crystal, space group, case, functional, remark, result, experiment
Mo4InB2P, P-6m2, -, PBEsol, -, bulk modulus B 204 GPa, -
Be3N2, P63/mmc, "+2.4% biaxial strain in the (0001) plane, other dimensions held", TM, -, computed VBM–CBM gap 3.40 eV, "Be3N2 (Ia-3): band gap 3.8 eV (film, ellipsometry)"
Ge2 In1 O7 Y1, C2, biaxially strained by +2% in the (001) plane, r²SCAN, -, maximum first-shell bond length around oxygen 1.773 Å; strain along the (001) plane normal -2.268 %, -
Al2 Ga1 Sb3, P3m1, under an applied pressure of 4 GPa, GW (G0W0 from PBE), -, computed VBM–CBM gap 1.30 eV, -
Hf1 La4, R-3m, under an applied pressure of 2 GPa, HSE06, -, computed VBM–CBM gap 0.00 eV, -
Ag1 Al2 Pt2 Ru1, P-4m2, -, PET-MAD-S 1.6 (machine-learned potential), -, V/N 17.7 Å³ per atom, -
LaInTe, P4/nmm, -, r²SCAN, -, theoretical density 6.720 g/cm^3; ⟨dNN⟩ 3.212 Å; cell length a 4.515 Å; unit cell dimension c 9.244 Å; average In-site bond length (8 nearest neighbors) 3.376 Å, -
Si, C2/m, -, PET-OMat-S (machine-learned potential), -, V/N 21.2 Å³ per atom, "Si (Fd-3m): volume 20.02 Å³/atom (300 K, diffraction)"
Ba1 Ni1 Pt2, R-3m, -, HSE12s+SOC, -, V/N 23.0 Å³ per atom, -
lutetium sesquiselenide, C2/c, -, HSE12, -, computed VBM–CBM gap 2.38 eV, -
Fe1 Ir3, P6_3/mmc, -, LDA, not the ground state, N(E) within ~0.4 eV of EF 1.215 states/eV per atom; spin polarization P close to the Fermi level 33.65 %; maximum spin magnetic moment on a single atom 2.420 Bohr magnetons, -
Ru5 Si4 Ta1, P4/mmm, biaxially strained by -1.5% in the (110) plane, PBEsol, -, V/N 12.7 Å³ per atom, -
Mg5 S2 Se2 Te2 Zn1, P1, -, r²SCAN, -, CBM effective mass 0.22 mₑ, -
Cr1 F6 Pb1, R-3, same cell size and shape as CaCrF6, PBEsol, -, N(E) within ~0.2 eV of EF 0.883 states/eV per atom; spin polarization P close to the Fermi level 100 %; maximum spin magnetic moment on a single atom 1.713 Bohr magnetons, -
V4 W1 Zr1, F-43m, under an applied pressure of 6 GPa, PBEsol, without LO-TO splitting, ω_max(Γ) 374 cm-1, -
Pd2AlGa, P4/mmm, -, PBEsol, without LO-TO splitting, ω_max(Γ) 255 cm-1, -
Ba2Lu2Ag2SeS5, Cm, -, PBEsol, -, polycrystalline shear wave velocity 2.186 km s⁻¹; Debye temperature from elastic constants 253.5 K, -
Pt4 Zn1, I4/m, -, HISS, -, bulk modulus B 238 GPa, -
Co1 Ge1 Sn1, F-43m, -, SOGGA, -, V/N 16.6 Å³ per atom, -
Al8 Y1 Zr3, P3m1, -, r²SCAN, -, N(E) within ~0.4 eV of EF 0.388 states/eV per atom, -
Fe1 Rh4, I4/m, -, r²SCAN, not the ground state, formation energy from the elements -0.06 eV/atom, -
Ru5 Ta1, P4/mmm, same cell size and shape as TaCu5, HSEsol+SOC, -, N(E) within ~0.2 eV of EF 0.741 states/eV per atom, -
anti-NiAs-type niobium(III) nitride, -, biaxially strained by -0.5% in the (11-20) plane, PBEsol, without LO-TO splitting, ω_max(Γ) 670 cm-1, -
Bi1 Gd2 O2, I4/mmm, biaxially strained by -2% in the (001) plane, HSE06, -, V/N 20.3 Å³ per atom, -
As2 Cu1 Mg2 O8, P-1, -, MACE-MPA-0 (machine-learned potential), -, V/N 12.7 Å³ per atom, -
Cu1 Hg1 In1 Te3, Cm, -, HSE06, -, computed lowest direct band-gap energy E_dir 0.504 eV, -
Cu2 Rh1 Zn4, I4/mmm, same cell size and shape as RhPt2Zn4, sX-LDA, -, N(E) within ~0.2 eV of EF 0.248 states/eV per atom, -
Fe1 Sn4, I4/mmm, -, HSE12s, -, computed VBM–CBM gap 0.00 eV, -
Ag3 Ni1, Pm-3m, -, MN15-L, doubtful, N(E) within ~0.2 eV of EF 0.448 states/eV per atom; average vF 5.409 10⁵ m/s, -
Be2Zn3S4Se, I-4m2, +1.2% shear strain between [100] and [001], PBEsol, without LO-TO splitting, ω_max(Γ) 590 cm-1, -
La1 Na1 O1 S1, P4/nmm, -, BEEF-vdW, doubtful, directionally averaged hole effective mass (harmonic mean) 0.876 mₑ, -
tetragonal PbTiO3, P4mm, "+2% uniaxial strain along [100], other dimensions held", mBEEF, -, computed lowest direct band-gap energy E_dir 3.295 eV, -